With HSE06+D3(BJ), we obtain for Br substituting for Se in CdHg2S2Se (space group C2) (1 in 4) a theoretical widest gap in the density of states around EF of 0.863 eV and a theoretical energy gap between occupied and unoccupied states of 0.000 eV.

Calculations on Ti5Ni3Pd3Al (space group Imm2) with PBEsol yield a mean atomic volume of 13.9 Å3/atom.

Calculations on a (101)-oriented tetragonal Zr5Te4 surface (space group No. 87) (7.2 Å thin film) with HSE06 yield a density of electronic states g(E) within roughly 0.2 eV on either side of the Fermi level of 0.529 states/eV per atom.

Calculations on monoclinic AgBS2 (space group No. 4) with HSE06 yield a theoretical band gap Eg of 2.14 eV.

With SevenNet-l3i5 (machine-learned potential), we obtain for the (100) surface of Ba2Sr2P2O (space group I4/mmm) (4.8 Å film) a surface formation energy of 0.44 J/m2.

Calculations on a (10-10)-oriented hexagonal Al3CuZr3Si2 surface (space group No. 189) (5.8 Å thin film) with optB88-vdW yield a work function of 3.28 eV.

With rev-vdW-DF2, we obtain for an atomically thin sheet of orthorhombic TaO2I (space group No. 63) (1L) an IP of 5.70 eV.

Calculations on a (10-11)-oriented rhombohedral Co6W7 surface (space group No. 166) (8.1 Å thin film) with r2SCAN+rVV10 yield a theoretical band gap Eg of 0.00 eV.

With PBEsol, we obtain for tetragonal SrTiO3 (space group I4/mcm) a second-order elastic constant C44 of 46.19 GPa, a Voigt-Reuss-Hill Poisson ratio ν_VRH of 0.311, a polycrystalline longitudinal sound velocity of 7.450 km/s, a polycrystalline transverse sound velocity of 3.901 km/s and a Debye temperature from elastic constants of 570.6 K. As measured, it has a Debye temperature of 515 K (single crystal, calorimetric, relaxation calorimetry). As measured, SrTiO3 (Pm-3m) has a Poisson's ratio of 0.23. As measured, SrTiO3 (perovskite structure, Pm-3m) has a longitudinal speed of sound of 8.03 km/s (polycrystal). As measured, SrTiO3 (perovskite, Pm-3m) has a transverse speed of sound of 4.77 km/s (isotropic aggregate value).

With LDA, we obtain for a neutral vacancy on the phosphorus sublattice (9-fold site) in hexagonal Ru6CaP4 (space group No. 187) (33 atoms per supercell, pure elements as reference) (remark: doubtful: it includes the strain energy of another functional's geometry) an energy of formation of 5.78 eV.

With PBEsol, we obtain for the (110) surface of TiCu2Ga (space group Fm-3m) (4.2 Å film) a work function of 4.45 eV.

Calculations on a lead substitutional on yttrium (8-fold site) in Mn5Si3-type Y5Si3 (1 out of 30) with r²SCAN yield a density of electronic states g(E) within roughly 0.4 eV on either side of the Fermi level of 0.567 states/eV per atom.

Calculations on monoclinic NiCo3Ir (space group No. 8) with HSEsol yield a density of electronic states g(E) within roughly 0.4 eV on either side of the Fermi level of 0.293 states/eV per atom, a spin polarization ratio near the Fermi energy of -18.42 % and a maximum site-projected spin moment of 2.240 Bohr magnetons.

Calculations on monoclinic AgYSTe (space group No. 4) with r²SCAN yield a mass density of 5.750 g/cm3, an average nearest-neighbour interatomic distance of 2.700 angstrom, an a of 4.363 angstrom, a b lattice parameter of 6.867 angstrom, a lattice parameter c of 6.876 angstrom and a β (conventional cell) of 91.89 °.

Calculations on trigonal Ta3TiC2Sn2 (space group No. 156) with v2-sregTM yield a density of electronic states g(E) within roughly 0.4 eV on either side of the Fermi level of 0.479 states/eV per atom.

With WC, we obtain for a (110)-oriented monoclinic Sn4AuSb surface (space group No. 15) (11.4 Å thin film) a work function of 3.96 eV.

With r2SCAN+SOC, we obtain for tetragonal Mg4Ca5Sr (space group No. 123) a density of electronic states g(E) within roughly 0.2 eV on either side of the Fermi level of 0.934 states/eV per atom.

With PBEsol+SOC, we obtain for tetragonal AmOCl (space group No. 129) (remark: doubtful) a density of electronic states g(E) within roughly 0.2 eV on either side of the Fermi level of 1.586 states/eV per atom.

With SOGGA11, we obtain for a neutral Sn-on-Rh antisite (site 1 of 3) in Sr2Rh4AgSn3 (space group P-4m2) (30-atom cell) a density of electronic states g(E) within roughly 0.4 eV on either side of the Fermi level of 0.544 states/eV per atom.

With rev-vdW-DF2, we obtain for an aluminum substitutional on nickel in rhombohedral Sn4Ni2Co (space group No. 166) (25% Al substitution) a density of electronic states g(E) within roughly 0.4 eV on either side of the Fermi level of 0.555 states/eV per atom.

With rVV10, we obtain for an atomically thin sheet of orthorhombic MoWTe4 (space group No. 35) (3-layer-thick film) an electron affinity χ of 3.96 eV.

Calculations on neutral hydrogen in an interstitial position in tetragonal W2TaTi (space group No. 99) (32-atom supercell) with r²SCAN yield a displacement d_max of the most displaced host atom of 0.056 angstrom.

With r²SCAN, we obtain for the (110) surface of In3Te (space group Pnma) (8.8 Å film) (remark: doubtful) a density of electronic states g(E) within roughly 0.2 eV on either side of the Fermi level of 0.205 states/eV per atom.

With PBEsol, we obtain for a (11-20)-oriented trigonal Ag2CaSe2 surface (space group No. 164) (6.4 Å thin film) a surface formation energy of 0.58 J/m2.

With revTPSS, we obtain for an antimony substitutional on iron in L12 Pd3Fe (25% Sb substitution) a density of electronic states g(E) within roughly 0.4 eV on either side of the Fermi level of 0.859 states/eV per atom, a spin polarization ratio near the Fermi energy of -42.46 %, a net spin magnetic moment per cell of 12.95 Bohr magnetons and a maximum site-projected spin moment of 3.312 Bohr magnetons.

With HLE17, we obtain for a neutral Au vacancy in RhAuCu4 (space group F-43m) (24-atom cell) a density of electronic states g(E) within roughly 0.4 eV on either side of the Fermi level of 0.359 states/eV per atom.

Calculations on neutral antisite platinum on the lanthanum sublattice in hexagonal In3Pt2La3 (space group No. 189) (24-atom supercell) with HSE06 yield a density of electronic states g(E) within roughly 0.4 eV on either side of the Fermi level of 0.540 states/eV per atom.

Calculations on a neutral vacancy on the silicon sublattice in orthorhombic Ba3SiCl2 (space group No. 71) (30 atoms per supercell, pure elements as reference) with PET-OMat-S (machine-learned potential) yield an energy of formation of 1.26 eV.

Calculations on a neutral H interstitial in Ca4Sb2S (space group I-42d) (28-atom cell, from the pure elements) with optB88-vdW yield an energy of formation of 0.43 eV.

Calculations on hexagonal InPd2Sr (space group No. 194) with optB88-vdW yield a density of electronic states g(E) within roughly 0.2 eV on either side of the Fermi level of 0.469 states/eV per atom.

With r²SCAN, we obtain for tetragonal Mg2BaP2 (space group No. 139) an a of 4.236 angstrom and a lattice parameter c of 13.44 angstrom.

With PBEsol, we obtain for the (10-10) surface of Nb4V2C3 (space group P31m) (13.7 Å film) a surface formation energy of 3.27 J/m2.